Simulation summary

Calculations on WC-type MoP (at a pressure of 4 GPa) with PET-OMAD-S (machine-learned potential) yield a shear modulus (Hill average) of 119.4 GPa, a Young's modulus (Hill average) of 306.7 GPa, an elastic constant C11 of 326.1 GPa, an elastic constant C12 of 142.1 GPa, an elastic constant C13 of 200.8 GPa and an elastic constant C33 of 455.3 GPa. Calculations on m-LaNbO4 with GGA-PBEsol yield a shear modulus (Hill average) of 54.82 GPa, a Young's modulus (Hill average) of 144.1 GPa, a Poisson's ratio (Hill average) of 0.314, a longitudinal speed of sound in a polycrystal of 5.786 km/s and a transverse speed of sound in a polycrystal of 3.012 km/s. Calculations on tetragonal GeO2 with PET-OMAD-S (machine-learned potential) yield a shear modulus (Hill average) of 128.8 GPa, a Young's modulus (Hill average) of 325.2 GPa, an elastic constant C11 of 282.7 GPa, an elastic constant C12 of 179.7 GPa, an elastic constant C13 of 164.6 GPa and an elastic constant C33 of 528.9 GPa. Experiment gives it a shear modulus of 150.9 GPa (rutile, 293 K, Hill average of single-crystal elastic constants, ultrasonic pulse), a Young's modulus of 378 GPa (tetragonal), a C11 of 337.2 GPa (rutile structure, 298 K), a C12 of 188.2 GPa (single crystal, ultrasonics), a C13 of 187.4 GPa (single crystal, ultrasonics) and a C33 of 599.4 GPa (single crystal, ultrasonics). Calculations on Mo2IrCu [Pmm2] with PET-OMat-S (machine-learned potential) yield a shear modulus (Hill average) of 89.82 GPa, a Young's modulus (Hill average) of 239.6 GPa, a Poisson's ratio (Hill average) of 0.334, a longitudinal speed of sound in a polycrystal of 5.288 km/s, a transverse speed of sound in a polycrystal of 2.643 km/s and an elastic Debye temperature of 362.4 K. Calculations on MgGa2GeN4 [I-4] with GGA-PBEsol yield a shear modulus (Hill average) of 94.44 GPa, a Young's modulus (Hill average) of 240.0 GPa, an elastic constant C11 of 242.7 GPa, an elastic constant C12 of 139.9 GPa and an elastic constant C13 of 137.9 GPa. With MACE-MPA-0 (machine-learned potential), we obtain for RuIrGeTi [P4mm] (remark: doubtful: the cell is unstable against strain in DFT) a shear modulus (Hill average) of 52.73 GPa, a Young's modulus (Hill average) of 146.8 GPa, an elastic constant C11 of 242.5 GPa, an elastic constant C12 of 219.6 GPa, an elastic constant C13 of 189.1 GPa and an elastic constant C33 of 393.4 GPa. Calculations on RbLi3I4 [Pm-3m] with PET-OMAD-S (machine-learned potential) yield a shear modulus (Hill average) of 8.88 GPa, a Young's modulus (Hill average) of 22.84 GPa, a highest zone-centre vibration of the computed cell of 161.2 cm⁻¹, a Poisson's ratio (Hill average) of 0.286, a longitudinal speed of sound in a polycrystal of 2.811 km/s and a transverse speed of sound in a polycrystal of 1.539 km/s. Calculations on TaNbRu2 [P4/mmm] with MACE-MPA-0 (machine-learned potential) yield a shear modulus (Hill average) of 65.40 GPa, a Young's modulus (Hill average) of 177.1 GPa, an elastic constant C11 of 324.2 GPa, an elastic constant C12 of 121.7 GPa, an elastic constant C13 of 142.9 GPa and an elastic constant C33 of 360.6 GPa. Calculations on TaNbN2 [P-6m2] with PET-OMat-S (machine-learned potential) yield a shear modulus (Hill average) of 218.0 GPa, a Young's modulus (Hill average) of 536.5 GPa, an elastic constant C11 of 615.7 GPa, an elastic constant C12 of 192.0 GPa, an elastic constant C13 of 151.7 GPa and an elastic constant C33 of 770.8 GPa. With PET-OMAD-S (machine-learned potential), we obtain for tetragonal PbTiO3 (at a pressure of 5 GPa) a shear modulus (Hill average) of 67.93 GPa, a Young's modulus (Hill average) of 175.9 GPa, an elastic constant C11 of 295.9 GPa, an elastic constant C12 of 121.8 GPa, an elastic constant C13 of 102.3 GPa and an elastic constant C33 of 142.2 GPa. As measured, PbTiO3 (P4mm) at ambient pressure has a Young's modulus of 81 GPa (298 K). As measured, PbTiO3 (perovskite, P4mm) at ambient pressure has a C11 of 235 GPa (300 K, Brillouin scattering). As measured, PbTiO3 (tetragonal, P4mm) at ambient pressure has a C12 of 90 GPa, a C13 of 70 GPa and a C33 of 66 GPa. With GGA-PBEsol, we obtain for AlSb ((001) in-plane biaxial strain of +4.5%) a shear modulus (Hill average) of 27.59 GPa, a Young's modulus (Hill average) of 68.43 GPa, an energy relative to the unstrained cell of 27.30 meV/atom, a mean in-plane stress, positive in tension of 3.150 GPa and a Poisson's ratio (Hill average) of 0.240. When unstrained AlSb (F-43m) is measured, the shear modulus is 31.9 GPa. When unstrained AlSb (zincblende, F-43m) is measured, the Young's modulus is 79.4 GPa (isotropic polycrystal average) and the Poisson's ratio is 0.33. With GGA-PBEsol, we obtain for cubic CdSe [F-43m] a shear modulus (Hill average) of 15.35 GPa, a Young's modulus (Hill average) of 41.93 GPa, an elastic constant C11 of 63.76 GPa, an elastic constant C12 of 46.33 GPa and an elastic constant C44 of 22.42 GPa. In the lab, CdSe (F-43m) shows a Young's modulus of 53 GPa (film, on GaSb (211)B substrate, nanoindentation). In the lab, CdSe (P63mc) shows a shear modulus of 15.3 GPa. Calculations on cubic BaSnO3 [Pm-3m] (at a pressure of 5 GPa) with GGA-PBE yield a shear modulus (Hill average) of 98.70 GPa, a Young's modulus (Hill average) of 246.2 GPa, an elastic constant C11 of 300.6 GPa, an elastic constant C12 of 93.36 GPa and an elastic constant C44 of 95.56 GPa. In the lab, BaSnO3 (Pm-3m) at ambient pressure shows a Young's modulus of 244 GPa (ceramic, 298 K, 95% dense). In the lab, BaSnO3 (cubic, Pm-3m) at ambient pressure shows a shear modulus of 99.9 GPa (ceramic, 298 K, about 95% dense). With PET-OMAD-S (machine-learned potential), we obtain for VTa3N4 [P-6m2] a shear modulus (Hill average) of 207.5 GPa, a Young's modulus (Hill average) of 510.5 GPa, an elastic constant C11 of 577.0 GPa, an elastic constant C12 of 174.0 GPa, an elastic constant C13 of 152.6 GPa and an elastic constant C33 of 733.5 GPa. With GGA-PBEsol, we obtain for zinc-blende BP [F-43m] a shear modulus (Hill average) of 163.6 GPa, a Young's modulus (Hill average) of 371.1 GPa, an elastic constant C11 of 346.1 GPa, an elastic constant C12 of 80.76 GPa, an elastic constant C44 of 188.3 GPa and a Poisson's ratio (Hill average) of 0.135. When it is measured, the shear modulus is 136 GPa, the Young's modulus is 324 GPa, the C11 is 354 GPa (single crystal, picosecond interferometry at room temperature), the C12 is 83 GPa (single crystal, picosecond interferometry at room temperature), the C44 is 190 GPa (single crystal, picosecond interferometry at room temperature) and the Poisson's ratio is 0.19. With GGA-PBEsol, we obtain for Zr3InN4 [Pm-3m] a shear modulus (Hill average) of 114.5 GPa, a Young's modulus (Hill average) of 294.1 GPa, a highest zone-centre vibration of the computed cell of 462.6 cm⁻¹, an energy of mixing from ZrN and InN in the Fm-3m structure of 130.4 meV/atom, a Poisson's ratio (Hill average) of 0.283 and a longitudinal speed of sound in a polycrystal of 7.055 km/s.